Calculated properties

Q: What does GGA-PBE give for a Pb-for-Nb substitution in orthorhombic ordered Ta0.5Nb0.5N (space group Pmma, No. 51) (1 out of 8)?
A: The a-axis length is 5.649 Å, the unit-cell parameter b is 3.005 Å, the cell parameter along the c axis is 5.205 Å, the average distance from the impurity site to the 6 nearest atoms is 2.441 Å and the per-atom volume change ΔV/V0 is 2.901 %.

Q: What does r²SCAN give for orthorhombic SSeSn(110) (space group Imma, No. 74) (10.6 Å thick)?
A: The surface formation energy is 0.33 J m-2.

Q: What does LDA give for a Mg-for-Li substitution in tetragonal Cu2LiNi (space group P4/mmm, No. 123) (1 out of 8)?
A: The substitution energy E_sub is -0.20 eV.

Q: What does PET-MAD-S 1.6 (machine-learned potential) give for a neutral Au-on-Cu antisite in Au6Cu (space group R-3m) (28-atom cell, Cu-rich)?
A: The formation energy E_f is 0.05 eV.

Q: What does vdW-DF give for η-AuSn4 (space group Ccce, No. 68)?
A: The mean atomic volume is 28.8 Å3/atom.
In the lab, AuSn4 (Aea2) shows a volume of 24.84 Å³/atom (diffraction).

Task: estimate the r²SCAN result for monoclinic BC7Li8 (space group C2/m, No. 12) (large pair separation).
Answer: net spin magnetic moment per cell 2 Bohr magnetons, largest on-site spin moment 0.371 Bohr magnetons and pair interaction energy E_int (negative values indicate attraction) -0.009 eV

Q: What does PET-OMat-S (machine-learned potential) give for tetragonal Ge2NiRu(110) (space group P4/mmm, No. 123) (4.3 Å thick)?
A: The surface formation energy is 0.78 J m-2.

Task: estimate the HSE06@PBE result for the (11-20) surface of InAlAsP (space group P3m1) (4.1 Å film).
Answer: ionization potential (IP) 6.08 eV

Q: What does GGA-PBE give for monoclinic ordered Ga0.5Al0.5Sb (space group Pm, No. 6)?
A: The theoretical maximum gap around the Fermi energy is 0.518 eV and the theoretical HOMO-LUMO gap is 0.518 eV.

Task: estimate the PET-OMAD-S+D3(BJ) (machine-learned potential) result for Al5P4As (space group R3m).
Answer: G_VRH 40.92 GPa, Hill-averaged Young's modulus 105.6 GPa, elastic stiffness constant C11 148.0 GPa, elastic stiffness constant C12 57.34 GPa, elastic stiffness constant C13 47.47 GPa and elastic stiffness constant C33 156.7 GPa

Q: What does LDA give for a sheet of NiPS3 (space group C2/m) (2 layers) (remark: not the ground state)?
A: The electronic density of states near the Fermi level (within about 0.2 eV) is 0.624 states/eV per atom and the largest on-site spin moment is 0.002 Bohr magnetons.

Q: What does SevenNet-l3i5 (machine-learned potential) give for a Si-for-In substitution in trigonal AlAs3GaIn (space group P3m1, No. 156) (1 out of 4)?
A: The substitution energy E_sub is 0.38 eV.

Q: What does GGA-PBE give for Ga substituting for Al in Pt2CuAl (space group P4/mmm) (1 in 8)?
A: The electronic density of states near the Fermi level (within about 0.4 eV) is 0.226 states/eV per atom.

Task: estimate the rev-vdW-DF2 result for a neutral Se vacancy (site 2 of 3) in trigonal MoSSe3Ta (space group P3m1, No. 156) (24-site supercell, all Δμ = 0 relative to the elemental phases) (remark: doubtful: it includes the strain energy of another functional's geometry).
Answer: formation energy E_f 2.42 eV

Task: estimate the GGA-PBEsol result for monoclinic Hg3S2Se(010) (space group Cm, No. 8) (19.0 Å thick).
Answer: electron affinity (EA) 5.25 eV

Q: What does GGA-PBEsol give for a C-for-N substitution (site 3 of 4) in trigonal ordered In0.25Ga0.75N (space group P3m1, No. 156) (doped with 6.25% carbon)?
A: The a-axis length is 3.264 Å, the cell parameter along the c axis is 10.78 Å, the average distance from the impurity site to the 4 nearest atoms is 1.977 Å and the per-atom volume change ΔV/V0 is 0.633 %.

Task: estimate the r²SCAN result for Co2Ni (space group P-3m1).
Answer: electronic density of states near the Fermi level (within about 0.2 eV) 0.818 states/eV per atom, Fermi velocity averaged over the Fermi surface 3.734 10⁵ m/s, spin polarization around the Fermi energy -68.41 % and largest on-site spin moment 1.825 Bohr magnetons

Task: estimate the LDA result for a sheet of brucite (H2MgO2) (layer number N = 1).
Answer: electron affinity (EA) 1.32 eV

Task: estimate the GW (G₀W₀@PBE) result for t-O2Zr.
Answer: theoretical Eg 5.54 eV
As measured, it has a band gap of 5.8 eV (tetragonal).

Q: What does GGA-PBEsol give for orthorhombic Ge2PtZr (space group Pmn21, No. 31)?
A: The mean atomic volume is 17.4 Å3/atom.

Task: estimate the WC result for the (110) surface of CsTlClI (space group P4mm) (10.3 Å film).
Answer: ionization potential (IP) 5.02 eV

Q: What does GGA-PBE give for orthorhombic CrN3TiZr (space group Imm2, No. 44)?
A: The theoretical Eg is 0.00 eV.

Q: What does HSE06@PBE give for the (001) surface of HfO2 (space group Pbca) (10.2 Å film)?
A: The electron affinity (EA) is 3.08 eV.
Measurements on HfO2 (phase not stated) find an electron affinity of 2.5 eV.

Task: estimate the PBE+D3(BJ) result for trigonal ordered BiSb2Te2.5Se0.5 (space group P3m1, No. 156).
Answer: mixing enthalpy with respect to P3m1 Bi6Te5Se and P3m1 Sb6Te5Se 8.079 meV per atom